Computed values

As measured, TlCl (CsCl type, Pm-3m) has a Poisson's ratio of 0.33 (300 K, Hill average from single-crystal constants, ultrasonic pulse), a longitudinal speed of sound of 2.271 km/s (298 K, Hill average from single-crystal constants, ultrasonic pulse) and a transverse speed of sound of 1.159 km/s (298 K, Hill average from single-crystal constants, ultrasonic pulse). As measured, TlCl (Pm-3m) has a Debye temperature of 125 K (from elastic constants).
Q: What does rSCAN give for TlCl in Fm-3m?
A: The ν_VRH is 0.365, the speed of sound (longitudinal, polycrystalline) is 2.289 km/s, the polycrystalline transverse sound velocity is 1.055 km/s and the Debye temperature from elastic constants is 110.5 K.

Task: estimate the PBE+D3(BJ) result for Al2NP in R3m.
Answer: volume per atom 14.9 Å^3/atom

Q: What does PBEsol give for B4N3P in P-43m?
A: The bulk modulus is 289 GPa.

Q: What does PBEsol give for cubic perovskite BiAlO3 (8 GPa)?
A: The volume per atom is 10.2 Å^3/atom.

Task: estimate the PBEsol result for Hf2ZrNbO8 in P-4m2.
Answer: volume per atom 10.7 Å^3/atom

Q: What does RPBE give for antiperovskite Co3GaN?
A: The heat of formation is -0.10 eV atom⁻¹.

Task: estimate the PET-OMat-S (machine-learned potential) result for Au4Ag5Sn3 in P3m1 (-1.2% biaxial strain in the (0001) plane).
Answer: volume per atom 19.6 Å^3/atom

Q: What does rev-vdW-DF2 give for CdPTe3 in R-3?
A: The density is 5.793 g/cc, the mean nearest-neighbour distance is 2.547 Å, the unit cell dimension a is 7.091 Å, the unit-cell parameter c is 20.79 Å and the mean Cd-site bond distance (CN = 6) is 3.050 Å.

Task: estimate the SevenNet-0 (machine-learned potential) result for Nd2CuS4 in I4/mmm (remark: without LO-TO splitting).
Answer: highest-frequency Γ mode without LO–TO splitting 433 cm-1

Q: What does PBEsol give for Ruddlesden-Popper Sr2ZrO4 in I4/mmm (remark: without LO-TO splitting)?
A: The highest-frequency Γ mode without LO–TO splitting is 599 cm-1.

Task: estimate the revTPSS result for Cu2TiPd in P4/mmm.
Answer: net spin moment 0.33 μ_B/atom

Task: estimate the GFN1-xTB (tight binding) result for GeSi3 in P-4m2 (under biaxial strain of +1% in the (100) plane).
Answer: volume per atom 22.9 Å^3/atom

Task: estimate the PBEsol result for NaInGeF6 in F-43m.
Answer: computed VBM–CBM gap 3.99 eV

Q: What does MACE-MPA-0 (machine-learned potential) give for PdNi2 in Immm?
A: The shear modulus (VRH average) is 72.95 GPa, the polycrystalline Young's modulus (Hill) is 193.0 GPa, the ν_VRH is 0.323, the speed of sound (longitudinal, polycrystalline) is 5.314 km/s, the polycrystalline transverse sound velocity is 2.717 km/s and the Debye temperature from elastic constants is 390.1 K.

When unstrained SnO2 (P42/mnm) is measured, the highest zone-centre phonon is 781 cm⁻¹ (Raman).
Q: What does PBEsol give for tetragonal rutile stannic oxide (under biaxial strain of +1% in the (110) plane) (remark: without LO-TO splitting)?
A: The highest-frequency Γ mode without LO–TO splitting is 721 cm-1.

Task: estimate the r2SCAN result for SnWO5 in I4mm (at 6 GPa).
Answer: computed VBM–CBM gap 2.67 eV